Calculated properties

ScTi3Mn4 (space group Im-3m), spin polarisation off; r2SCAN meta-GGA; density ρ 6.27 g/cc; cohesive energy (E_coh) 3.70 eV/atom; density of states at the Fermi level 1.632 per eV per atom
PtIn2 (space group Fm-3m); r2SCAN meta-GGA; density ρ 10.74 g/cc; decomposition energy ΔE_d (compound minus competing phases) -50 meV/atom; cohesive energy (E_coh) 4.10 eV/atom; density of states at the Fermi level 0.37 per eV per atom; vs measured: density 10.94 g/cm³ (damiaoite, given as specific gravity)
TiNb4Se8 (space group P6_3/mmc); r²SCAN+rVV10; shear modulus μ 57 GPa; Young's modulus 136 GPa
Cd3TeSe2 (space group Imm2); r²SCAN+rVV10; net spin moment 0.00 μ_B/atom
Ta2Mn3Fe (space group Cmcm); r2SCAN meta-GGA; E_form -0.07 eV/atom
FeIr4Al2B (space group Amm2); r2SCAN meta-GGA; volume per atom 12.8 A^3/atom
MgGeBi2 (space group P2/m); r²SCAN+rVV10; net spin moment 0.00 μ_B/atom
FeTa2Te6 (space group C2/m); r²SCAN+rVV10; largest local moment 2.96 Bohr magnetons; spontaneous magnetization 0.12 T; magnitude of the spin polarization at the Fermi level 23 %; magnetic energy difference ΔE = E_other − E_FM (lowest-energy other order) 18 meV per magnetic atom
D03 Mn3Si; r2SCAN meta-GGA; volume per atom 11.2 A^3/atom; vs measured: volume 11.67 Å³/atom (diffraction)
MgAl2SbAsSe4 (space group R3m); vdW-DF3-opt2; net spin moment 0.00 μ_B/atom
CaCo2AlSi2 (space group Amm2); r2SCAN meta-GGA; K_0 119 GPa
Mg7Ga4 (space group P-6m2), (11-20) surface; r2SCAN meta-GGA; surface energy per unit area 0.82 J/m^2
KInSe2 (space group I4/mcm); r²SCAN+rVV10; volume per atom 27.9 A^3/atom; vs measured: KInSe2 (C2/c): volume 31.17 Å³/atom (diffraction)
La2ScNiPt2C4 (space group Pmm2); r2SCAN meta-GGA; density ρ 8.50 g/cc; decomposition energy ΔE_d (compound minus competing phases) 135 meV/atom; cohesive energy (E_coh) 6.37 eV/atom; density of states at the Fermi level 0.39 per eV per atom
Y2TiN2 (space group Cmm2); r2SCAN meta-GGA; volume per atom 15.7 A^3/atom
Co3O2(TeO3) (space group P-1); r²SCAN+U+rVV10; density ρ 6.14 g/cc; decomposition energy ΔE_d (compound minus competing phases) 92 meV/atom